At the GFN1-xTB (tight binding) level, WSe2 (tungsten(IV) selenide) (No. 187) (remark: doubtful: it relaxed to a cell whose proportions differ from the given one's by over 8%) shows a volume of 19.4 Å³/atom. In experiments on WSe2 (P63/mmc), the volume is 20.15 Å³/atom (diffraction).